Simulation summary

formula, symmetry, system, method, average volume per atom [Å3/atom], observed
TaNb3C4, P-6m2, -, MACE-MPA-0 (machine-learned potential), 13.2, -
hexagonal tungsten trioxide, P6/mmm, -2% biaxial strain in the (10-10) plane, SevenNet-0 (machine-learned potential), 15.2, unstrained WO3 (P6/mmm): volume = 14.99 Å³/atom (diffraction)